Compound & Space group & Case & observed & Functional & Remark & Result \\
\hline
ZrTiGe & I4/mmm & (001) surface, 22.3 Å film & - & HISS & - & DOS near E$_{F}$ (about ±0.2 eV) 0.693 states/eV per atom \\
BiSc$_{5}$Te$_{4}$(010) surface & Immm, No. 71 & 11.7 Å thick & - & EV93 & - & DOS near E$_{F}$ (about ±0.2 eV) 0.698 states/eV per atom \\
Au2Ag3Cu2 & Cmmm & (100) surface, 10.2 Å film & - & HSE03 & - & calculated E$_{g}$ 0.00 eV \\
Co$_{5}$RhMo$_{2}$ & Amm2, No. 38 & tantalum replacing molybdenum (site 1 of 2), sublattice concentration 1/8 & - & DFT-PBEsol & doubtful: the average over energy may be far from the value at the Fermi level itself, and can even change the other way & DOS near E$_{F}$ (about ±0.4 eV) 0.880 states/eV per atom; spin polarization near the Fermi level -1.93 % \\
IrCa$_{2}$O$_{4}$ & Cmmm, No. 65 & neutral native calcium interstitial, 28-atom supercell, elemental reference states & - & DFT-r2SCAN & - & E$_{f}$ -3.89 eV \\
Sn5Ge3Te4 & Cm & - & - & DFT-HSE06 & doubtful: it includes the strain energy of another functional's geometry & formation energy 0.05 eV per atom \\
RbBr2Cl & Cm & (010) surface, 7.7 Å film & - & DFT-HSE06 & - & calculated E$_{g}$ 3.15 eV \\
Sr$_{2}$SiS$_{4}$ & P2$_{1}$/m, No. 11 & selenium replacing sulfur (site 2 of 3), sublattice concentration 1/16 & undoped Sr2SiS4 (monoclinic P21/m): band gap = 4.35 eV (powder, diffuse reflectance) & DD-r²SCANH & - & calculated largest spacing between adjacent energy levels near the Fermi level 4.702 eV; calculated E$_{LUMO}$ − E$_{HOMO}$ 4.702 eV \\
CrWNb$_{2}$C$_{2}$(110) surface & P4mm, No. 99 & 11.1 Å thick & - & DFT-r2SCAN & - & mean nearest-neighbor separation 2.064 Å; height difference between the highest and lowest nuclei in the film 9.253 Å; minimum interatomic distance 1.921 Å \\
Al$_{2}$Pt$_{3}$Ca & P6/mmm, No. 191 & - & - & HSEsol & - & DOS near E$_{F}$ (about ±0.4 eV) 0.238 states/eV per atom \\
Lu2Cu2Co2AsP3 & C2 & - & - & PBEsol+DMFT & - & largest persistent d-electron local moment in the paramagnet 0.119 μB; maximum equal-time d-shell moment 1.333 μB; m*/m$_{band}$ 1.198 \\
Ca2Au2AsSb & P3m1 & (11-20) surface, 4.5 Å film & - & DFT-HSE06 & doubtful: it includes the strain energy of another functional's geometry & γ$_{surf}$ 0.72 J/m^2 \\
NbRbFr$_{2}$Te$_{4}$(100) surface & I-42m, No. 121 & 9.2 Å thick & - & DFT-r2SCAN & doubtful: the cells may differ in a second way, such as a distortion that only some of them made, so their differences needn't come from the stated change & electron affinity 3.44 eV \\
BiTlNaRb & - & (11-20) film, ~11 Å thick, indexed on the ordered crystal's axes & - & HSE12s & - & electron affinity 2.22 eV \\
CaPt2GeSi & P4/nmm & - & - & DFT-HSE06 & - & DOS near E$_{F}$ (about ±0.2 eV) 0.350 states/eV per atom \\
Lu2O2S & P-3m1 & N substituting for O, 1 in 12 & Lu2O2S (P-3m1): optical gap = 4.48 eV (at an unstated temperature, by diffuse reflectance, on a powder) & DFT-HSE06 & - & calculated largest spacing between adjacent energy levels near the Fermi level 2.523 eV; calculated E$_{LUMO}$ − E$_{HOMO}$ 1.392 eV; total magnetic moment per cell 1 μB; largest on-site spin moment 0.514 μB \\
In$_{3}$Y$_{9}$O$_{2}$ & P-3m1, No. 164 & - & - & HISS & - & DOS near E$_{F}$ (about ±0.4 eV) 0.711 states/eV per atom \\
AlSc$_{4}$YN$_{6}$ & P3m1, No. 156 & tin replacing scandium (site 3 of 4), x_Sn = 8.33% & - & DFT-r2SCAN & - & length of lattice vector a 3.183 Å; c 15.59 Å; ⟨d⟩ from the doped site to its 6 NNs 2.242 Å; ΔV/V (per-atom volumes) 0.052 % \\
SnZnCa & Pnma, No. 62 & - & - & r²SCAN+SOC & doubtful: it includes the strain energy of another functional's geometry & formation energy -0.57 eV per atom \\
LiO & P-6m2 & (11-20) surface, 4.7 Å film & bulk LiO (P63/mmc): optical gap = 3.0 eV (powder, 295 K, UV/Vis diffuse reflectance) & HSE12 & - & calculated E$_{g}$ 3.92 eV \\
AlTa(11-20) surface & P6$_{3}$/mmc, No. 194 & 8.7 Å thick & - & DFT-HSE06 & - & work function 3.63 eV \\
MoV$_{8}$(100) surface & I4/mmm, No. 139 & 8.9 Å thick & - & HISS & - & calculated E$_{g}$ 0.00 eV \\
MgGd3O & R-3m & Zn substituting for Mg, 1 in 6 & - & DFT-PBEsol & - & length of lattice vector a 6.778 Å; c 8.327 Å; ⟨d⟩ from the doped site to its 12 NNs 3.367 Å; ΔV/V (per-atom volumes) -1.122 % \\
ordered Na$_{2}$CaGeI$_{0.5}$Cl$_{5.5}$ & P1, No. 1 & two widely spaced dopants & - & r²SCANh & doubtful: it includes the strain energy of another functional's geometry & pair association energy (negative favors association) 0.138 eV \\
AgPd$_{4}$La$_{2}$Sb$_{3}$ & P-4m2, No. 115 & neutral vacant antimony site (5-fold site), 30-atom supercell, elemental reference states & - & PET-MAD-S 1.6 (machine-learned potential) & - & E$_{f}$ 2.14 eV \\
HfLi$_{2}$Br$_{6}$ & P-31m, No. 162 & sheet, number of layers: 1 & - & HSEsol & - & E$_{vac}$ − E$_{VBM}$ 8.09 eV \\
BaZrF6 & Cmme & (110) surface, 6.3 Å film & - & r²SCAN+D3(BJ)-ATM & - & electron affinity 1.50 eV \\
ordered Sn$_{0.5}$Ge$_{0.5}$Se$_{0.5}$Te$_{0.5}$ & R3m, No. 160 & - & - & MACE-MPA-0 (machine-learned potential) & - & formation energy -0.27 eV per atom \\
Al$_{5}$GaP$_{3}$Sb$_{3}$ & Pmm2, No. 25 & neutral gallium on the phosphorus site (site 2 of 2), supercell size: 24 atoms & - & rev-vdW-DF2 & doubtful & total magnetic moment per cell 0.297 μB; largest on-site spin moment 0.045 μB \\
CaAu3Sn3 & P21/m & (010) surface, 7.0 Å film & - & DFT-PBEsol & - & DOS near E$_{F}$ (about ±0.2 eV) 0.324 states/eV per atom \\
MgSnSb2 & I-42d & Ca substituting for Mg, 1 in 10 & - & DFT-r2SCAN & - & substitution energy -0.47 eV \\
Bi$_{2}$Pd$_{5}$Sr & - & (001) film, ≈12-Å-thick layer with the outermost Bi substituted by Sb, indices in the ordered crystal's lattice basis & - & AM05 & - & work function 4.45 eV \\